{"compound": "F6 Li3 Ni1", "space_group": "C2/m, No. 12", "method": "r2SCAN+U", "volume [Å³ per atom]": 9}
{"compound": "Ca1 F4 Ti1", "space_group": "I4₁/amd, No. 141", "method": "r2SCAN+U", "largest atomic moment [μB]": 1.50, "magnetisation [T]": 0.31, "lead of parallel spins over the best other order [meV per magnetic atom]": 1}
{"compound": "Al2 O12 W3", "space_group": "R3, No. 146", "method": "r²SCAN", "net magnetic moment [μB per atom]": 0.0}
{"compound": "Cu1 K2 Nb1 Se4", "space_group": "Fddd, No. 70", "method": "PBE", "density [g/cm³]": 3.76, "energy above competing phases [meV/atom]": -5, "cohesive energy [eV/atom]": 3.80}
{"compound": "Br3 O1 Pa1", "space_group": "C2/m, No. 12", "method": "DD-r2SCANH with spin-orbit coupling", "theoretical band gap [eV]": 3.8}
{"compound": "Ba1 Cu2 P4", "space_group": "I4/mmm, No. 139", "method": "r2SCAN+rVV10", "net magnetic moment [μB per atom]": 0.0}
{"compound": "Ba2 Eu1 O6 Ta1", "space_group": "Fm3̄m, No. 225", "method": "r²SCAN", "density [g/cm³]": 7.51, "energy above competing phases [meV/atom]": 7, "cohesive energy [eV/atom]": 6.39}
{"compound": "Al1 As2 B1", "space_group": "I4̄2d, No. 122", "method": "r²SCAN", "density [g/cm³]": 4.35, "energy above competing phases [meV/atom]": 152, "cohesive energy [eV/atom]": 4.10}
{"compound": "CsAcMgTe3", "space_group": "Cmcm", "method": "PBEsol", "net magnetic moment [μB per atom]": 0.0}
{"compound": "P2 W1", "space_group": "Cmc2₁, No. 36", "method": "HSE06", "theoretical band gap [eV]": 0.0, "measured": "band gap 0 eV (a metal, no gap)"}
{"compound": "Na2NiO2", "space_group": "Cmc21", "method": "r²SCAN", "net magnetic moment [μB per atom]": 0.0}
{"compound": "Rb2MnVO4", "space_group": "I-4", "method": "r²SCAN", "formation energy [eV per atom]": -2.2}
{"compound": "LaIr4B4", "space_group": "P42/n", "system": "no spin", "method": "PBE", "theoretical band gap [eV]": 0.0}
{"compound": "CaLuNi3Si5", "space_group": "Ima2", "method": "PBE", "formation energy [eV per atom]": -0.7}
{"compound": "Cu1 O3 V1", "space_group": "C2/m, No. 12", "method": "r2SCAN+U", "volume [Å³ per atom]": 14}
{"compound": "MnO(OH)", "space_group": "C2/m", "method": "r²SCAN", "energy above competing phases [meV/atom]": 40}
{"compound": "B1 Ni1 Ta1", "space_group": "Cmcm, No. 63", "method": "r2SCAN+rVV10", "net magnetic moment [μB per atom]": 0.0}
{"compound": "KBaNbO4", "space_group": "C2/m", "method": "r²SCAN", "density [g/cm³]": 4.27, "cohesive energy [eV/atom]": 5.82}
{"compound": "Br5 Rb1 Zr4", "space_group": "P2₁/m, No. 11", "method": "r²SCAN", "net magnetic moment [μB per atom]": 0.0}
{"compound": "bromargyrite (AgBr)", "method": "HSE06", "volume [Å³ per atom]": 25, "measured": "volume 24.04 Å³/atom (diffraction)"}
{"compound": "Cr2 O1 Se2", "space_group": "I4/mmm, No. 139", "method": "r2SCAN+rVV10", "volume [Å³ per atom]": 18}
{"compound": "Cs2 F6 Ga1 Na1", "space_group": "I4̄, No. 82", "method": "HSE06", "theoretical least direct gap [eV]": 7.78}
{"compound": "In2 S5 Zn2", "space_group": "P6₃mc, No. 186", "method": "r2SCAN+rVV10", "remark": "the crystal is unstable", "energy to give off solid S [eV per S atom]": 0.33}
{"compound": "Ba1 O6 Si2 Sr1", "space_group": "C2/c, No. 15", "method": "r²SCAN", "volume [Å³ per atom]": 14}
{"compound": "Ca8N5", "space_group": "F-43m", "method": "r²SCAN", "density [g/cm³]": 2.45, "energy above competing phases [meV/atom]": 45, "cohesive energy [eV/atom]": 4.02}
{"compound": "TlLu(SO4)2", "space_group": "P-3m1", "method": "r²SCAN", "formation energy [eV per atom]": -2.0}
{"compound": "Ag2 F13 Na2", "space_group": "P1, No. 1", "method": "r²SCAN", "volume [Å³ per atom]": 14}
{"compound": "B1 Be2 F3 H4", "space_group": "P2₁/c, No. 14", "method": "r2SCAN+rVV10", "net magnetic moment [μB per atom]": 0.0}
{"compound": "As2 Si1", "space_group": "P4̄2₁m, No. 113", "method": "r2SCAN+rVV10", "exfoliation energy [meV/Å²]": 22.5}
{"compound": "Cu1 F7 V1", "space_group": "P1̄, No. 2", "method": "r2SCAN+U", "volume [Å³ per atom]": 13}
{"compound": "Br1 Cl5 Rb3 Sb1", "space_group": "P1, No. 1", "system": "nonmagnetic calculation", "method": "r2SCAN+rVV10", "density [g/cm³]": 3.00, "cohesive energy [eV/atom]": 3.07}
{"compound": "Cu3 Sc2 Si1", "space_group": "P6₃/mmc, No. 194", "method": "r²SCAN", "volume [Å³ per atom]": 15}